rock-salt yttrium nitride | MS2 | volume: 14.6 Å³/atom; vs measured: volume 14.50 Å³/atom (diffraction)
rhombohedral B2CrGaO6 in R-3, 120-degree spiral spin configuration | PBEsol | largest spin moment on one atom: 2.800 μB | energy relative to the parallel start: 0.977 meV per Cr atom
trigonal Se4Sn3Te2Zn3 in P3m1 | SevenNet-0 (machine-learned potential) | volume: 31.5 Å³/atom
cubic LaN4Sm3 in Pm-3m, under uniaxial strain of -3.6% in the [110] direction | r²SCAN (remark: doubtful: the average over energy may be far from the value at the Fermi level itself, and can even change the other way) | density of states within about 0.2 eV of the Fermi level: 0.405 states/eV per atom
trigonal Ni12Si7Zr2 in P-3, -3.6% biaxial strain parallel to (11-20) | r²SCAN | volume: 11.8 Å³/atom
tetragonal MgNa2S4Sn in I-4 | LDA | volume: 23.8 Å³/atom
tetragonal LiPt3Sb4Sr2 in P-4m2 | PBEsol | lowest optical phonon at the zone centre (negative if imaginary): 35.71 cm⁻¹
monoclinic Al4NP2Sb in Pm, ordered Pm structure with 46% unlike-atom pairs | PET-OMAD-S (machine-learned potential) | volume: 19.1 Å³/atom
rhombohedral Mo4S3 in R-3m | rev-vdW-DF2 | energy of formation: -0.20 eV/atom
monoclinic C10H10Br2N2Pd in C2/m, -1% biaxial strain parallel to (100) | rVV10 | volume: 11.7 Å³/atom
hexagonal La2NiPdPt8 in P6_3/mmc | MACE-MPA-0 (machine-learned potential) | bulk modulus: 173 GPa
hexagonal Ge3Zr5 in P6_3/mcm | r²SCAN | volume: 19.8 Å³/atom